Computed values

Calculations on Mg<sub>4</sub>SSe<sub>2</sub>Te (Pmm2, No. 25) with TASK yield a calculated E<sub>g</sub>^dir of 3.970 eV. Calculations on Cs<sub>2</sub>ZnI<sub>3</sub>Cl (Immm, No. 71) with DD-RSH-CAM yield a calculated E<sub>g</sub>^dir of 4.157 eV. Calculations on Ag2CaO4 (I41/a) with HISS yield a calculated E<sub>g</sub>^dir of 3.083 eV. Calculations on Rb2CdCl2Br2 (I4/mmm) with r²SCAN yield a calculated E<sub>g</sub>^dir of 3.588 eV. With RS-DDH, we obtain for KSrAs (F-43m, No. 216) a calculated E<sub>g</sub>^dir of 2.314 eV. With r²SCAN, we obtain for ZnTlAlSe<sub>3</sub>Te (P1, No. 1) (-0.5% biaxial strain in the (001) plane) a calculated E<sub>g</sub>^dir of 0.864 eV. Calculations on Ca<sub>4</sub>SbCl<sub>5</sub> (Immm, No. 71) with r²SCAN yield a calculated E<sub>g</sub>^dir of 1.596 eV. With HSE06, we obtain for MgTlF<sub>3</sub> fluoroperovskite (at 8 GPa) a calculated E<sub>g</sub>^dir of 5.270 eV. Calculations on Ga<sub>5</sub>P<sub>4</sub>Sb (R3m, No. 160) with HISS yield a calculated E<sub>g</sub>^dir of 0.923 eV. Calculations on Ga<sub>3</sub>Al<sub>2</sub>AsSb<sub>4</sub> (Imm2, No. 44) (-1.5% uniaxial strain along [010]) with GW (G0W0@HSE06) yield a calculated E<sub>g</sub>^dir of 1.282 eV. Calculations on La3CuSnSe7 (P63, No. 173) with LDA yield a calculated E<sub>g</sub>^dir of 1.262 eV. With WC, we obtain for B<sub>4</sub>PAsSb<sub>2</sub> (Amm2, No. 38) (+1.5% biaxial strain in the (010) plane) a calculated E<sub>g</sub>^dir of 0.617 eV. Calculations on MgZn<sub>2</sub>Sc<sub>2</sub>O<sub>6</sub> (R3m, No. 160) with r²SCAN yield a calculated E<sub>g</sub>^dir of 3.117 eV. With HSE06, we obtain for Pb<sub>2</sub>Sn<sub>4</sub>Se<sub>5</sub>Te (P3m1, No. 156) a calculated E<sub>g</sub>^dir of 0.402 eV. With optB88-vdW, we obtain for Pb2ZrTiO6 (Cm) a calculated E<sub>g</sub>^dir of 2.780 eV. Calculations on CaYAgSSe2 (Cmcm) with HSE06 yield a calculated E<sub>g</sub>^dir of 2.651 eV. With rMGGAC, we obtain for KSe (Cmce, No. 64) a calculated E<sub>g</sub>^dir of 2.477 eV. With DD-RSH-CAM+SOC, we obtain for In2GaAlSe4 (C2) a calculated E<sub>g</sub>^dir of 2.297 eV. When unstrained CdSnO3 (Pnma) is measured, the band gap is 3.0 eV (powder). With HSE06, we obtain for CdSnO<sub>3</sub> (P2<sub>1</sub>/m, No. 11) (-2.25% uniaxial strain along [010], other dimensions held) a calculated E<sub>g</sub>^dir of 2.490 eV. Measurements on SiC (cubic, F-43m) find a smallest direct gap of 6.0 eV (300 K). Calculations on 2H-SiC (P63mc) with LDA yield a calculated E<sub>g</sub>^dir of 3.881 eV. Calculations on Al<sub>4</sub>P<sub>3</sub>As (R3m, No. 160) (at 8 GPa) with DD-RSH-CAM yield a calculated E<sub>g</sub>^dir of 3.050 eV. Calculations on Li<sub>2</sub>InI<sub>3</sub> (P-4m2, No. 115) (at 4 GPa) with HSE06 yield a calculated E<sub>g</sub>^dir of 3.558 eV. Calculations on SiNH<sub>6</sub>F (R3m, No. 160) with PBEsol+D3 yield a calculated E<sub>g</sub>^dir of 4.764 eV. With evGW@r²SCAN, we obtain for Cs<sub>3</sub>Li<sub>3</sub>As<sub>2</sub> (R-3m, No. 166) a calculated E<sub>g</sub>^dir of 2.806 eV. Calculations on InAl<sub>3</sub>Sb<sub>4</sub> (Pmm2, No. 25) (+1.6% uniaxial strain along [100]) with PBE0 yield a calculated E<sub>g</sub>^dir of 2.231 eV. When ZrSe2 (P-3m1) is measured, the smallest direct gap is 1.61 eV. Calculations on ZrSe<sub>2</sub> (R-3m, No. 166) with DSH yield a calculated E<sub>g</sub>^dir of 1.954 eV. Experiment gives unstrained In2O3 (Ia-3) a band gap of 2.89 eV. With PBE0-1/3, we obtain for In<sub>2</sub>O<sub>3</sub> (Pbcn, No. 60) (-3% biaxial strain in the (010) plane) a calculated E<sub>g</sub>^dir of 4.260 eV, a strain energy of 23.43 meV atom⁻¹ and an avg. in-plane stress (+ = tension) of -10.72 GPa. Experimentally, unstrained TiO2 (anatase, I41/amd) has a smallest direct gap of 3.98 eV (experiment quoted from earlier work). Calculations on baddeleyite-type TiO<sub>2</sub> (P2<sub>1</sub>/c, No. 14) (+3% biaxial strain in the (001) plane) with MGGAC yield a calculated E<sub>g</sub>^dir of 2.957 eV. With B3LYP, we obtain for TlRbHgTe (F-43m, No. 216) a calculated E<sub>g</sub>^dir of 2.134 eV and a median of the optical transition energies of 3.547 eV. Calculations on Mo<sub>2</sub>S<sub>3</sub>Te (Pm, No. 6) with r²SCAN+D3(BJ) yield a calculated E<sub>g</sub>^dir of 1.486 eV. With HISS, we obtain for montroydite (HgO) (Pnma) (+2% biaxial strain in the (001) plane) a calculated E<sub>g</sub>^dir of 3.701 eV. With PBE0, we obtain for Sc<sub>2</sub>InAlN<sub>4</sub> (Pm, No. 6) a calculated E<sub>g</sub>^dir of 3.948 eV.